tetragonal SnCd₃Se₂Te₂ (P4mm) (-1.6% uniaxial deformation along [110]) was studied in DFT (PBE), where its DOS near E_F (about ±0.2 eV) equals 0.254 states/eV per atom.
Within hybrid DFT (HSE06), a 2D form of Mo₃Se₅S (+1.5% equibiaxial in-plane strain) is found to have a theoretical smallest direct gap of 1.784 eV.
Within DFT (r2SCAN), Zr2TlC (P63/mmc) is found to have a mean atomic volume of 18.6 Å³/atom.
Within DFT (PBE), cubic titanium mononitride (Fm3̄m) (using the HfN cell parameters) (remark: without LO-TO splitting) is found to have a top zone-centre optical mode of 292 cm-1.
HfZr3Se8 (R-3m) was studied in DFT (PBEsol) (remark: doubtful), where its DOS near E_F (about ±0.4 eV) equals 0.355 states/eV per atom.
hexagonal NbMoIr₆ (P6̄m2) was studied in SevenNet-0 (machine-learned potential), where its min. optical phonon freq. at Γ (imag. as negative) equals 60.49 cm-1.
Within DFT (PBEsol), rhombohedral AuGaSeTe (R3m) (biaxially strained by +1% in the (0001) plane) is found to have a DOS near E_F (about ±0.2 eV) of 0.188 states/eV per atom, a Fermi-surface average of v_F of 3.815 10⁵ m/s, an energy relative to the unstrained structure of 2.073 meV per atom and a direction-averaged in-plane stress σ_ip (positive for tension) of 1.259 GPa.
cubic calcium hexaboride (Pm3̄m) was studied in DFT (PBE) (remark: doubtful: differences from other cells or methods may come from unequal k-meshes, smearings or other settings; without LO-TO splitting), where its top zone-centre optical mode equals 1259 cm-1. Measurements on CaB6 (Pm-3m) find a highest zone-centre phonon of 1279 cm⁻¹ (powder, Raman at ambient pressure).
rhombohedral SnGeS₂ (R3̄m) was studied in MACE-MPA-0 (machine-learned potential), where its mean atomic volume equals 22.6 Å³/atom.
ε-iron monosilicide (P2₁3) (-2% uniaxial deformation along [001]) was studied in GW (G₀W₀@PBE) (remark: doubtful: the step to a band edge, which was taken from another method's bands, may not hold here), where its theoretical smallest direct gap equals 0.190 eV. In the lab, unstrained FeSi (P213) shows a smallest direct gap of 0.08 eV (single crystal, 4.2 K, infrared reflectivity and THz spectroscopy).
trigonal Mg₂Hg₃Zn₃S₈ (P3m1) was studied in MACE-MPA-0 (machine-learned potential), where its mean atomic volume equals 23.4 Å³/atom.
tetragonal germanium oxide ((001) in-plane biaxial strain of +3%, no out-of-plane cell relaxation) was studied in DFT (PBE) (remark: doubtful), where its low-frequency dielectric constant equals 22.6. In experiments on unstrained GeO2 (P42/mnm), the static permittivity is 14.5 (single crystal, in the basal plane, infrared reflectance).